Computed values

r2SCAN predicts that Ba6Mg11F34 (space group P-1) has an atomic volume of 13.2 Å^3/atom. Experimentally, it has a volume of 13.25 Å³/atom (diffraction).

r²SCAN+rVV10 predicts that In2Te2S (space group Cc) has a net spin moment of 0.00 μB/atom.

PBE0 gives BaBPO5 (space group P3221) a static relative permittivity of 8.0.

a photodiode's simulation (drift-diffusion, with HSE06's gap and AMSET on r²SCAN's bands) gives dysprosium aluminum sulfide (Dy₉Al₅S₂₁) (space group R3) a photodiode 3 dB bandwidth of 0.99 GHz, an efficiency-bandwidth product of 0.03 GHz, a saturation photocurrent density of 307.9 A/cm² and a quantum efficiency under 355 nm illumination of 3 %.

r2SCAN predicts that barium indium telluride (BaIn₂Te₄) (space group Cccm) has a computed band gap of 1.32 eV.

r2SCAN gives Ag2HgSnTeSe3 (space group P1) an atomic volume of 29.6 Å^3/atom.

HSE06 gives Cd4ZnTe5 (space group I-4) an E_f of -0.59 eV atom⁻¹.

r2SCAN gives the (001) facet of scandium titanium nitride (Sc₄TiN₅) (space group I4/m) an electron work function of 2.49 eV.

DD-r²SCANH with spin-orbit coupling predicts that yttrium molybdenum boride (YMoB₄) (space group Pbam) has a DD-r²SCANH direct–fundamental gap difference E_g,dir − E_g of 0.13 eV.

r²SCAN, quasi-harmonic to first order gives barium chromium nitride (Ba₃CrN₃) (space group P6₃/m) a mean linear thermal expansion coefficient at room temperature from r2SCAN of 11.8 ×10⁻⁶ K⁻¹, a linear thermal expansivity α averaged from 300 K to 1000 K using the r2SCAN meta-GGA of 11.99 ×10⁻⁶ K⁻¹, a r2SCAN-calculated mean Grüneisen constant at room temperature of 0.65 and an isochoric temperature derivative of pressure at room temperature from r2SCAN of 0.97 MPa/K.

r²SCAN+rVV10 predicts that the (0001) surface of Al2CS (space group P-3m1) has an ionization potential of 5.85 eV.

Meep, on r²SCAN with the gap of HSE06 gives tetragonal spinel Mn₂O₄Ti a wire-grid PER at 248 nm of 14.4 dB and a wire-grid polarizer transmittance at 248 nm of 59 %.

r²SCAN+rVV10 predicts that Li₃YIn₄ intermetallic (space group R32) has a net spin moment of 0.00 μB/atom.

r2SCAN gives the (10-10) facet of ThMn₂Co₃ intermetallic (space group P6/mmm) a γ_surf of 1.74 J m-2.

r2SCAN gives NdMg₄Ga₂ intermetallic (space group Cmmm) a B_0 of 53 GPa.

HSE06+D3 gives K3Sb (space group P63/mmc) a net spin moment of 0.00 μB/atom.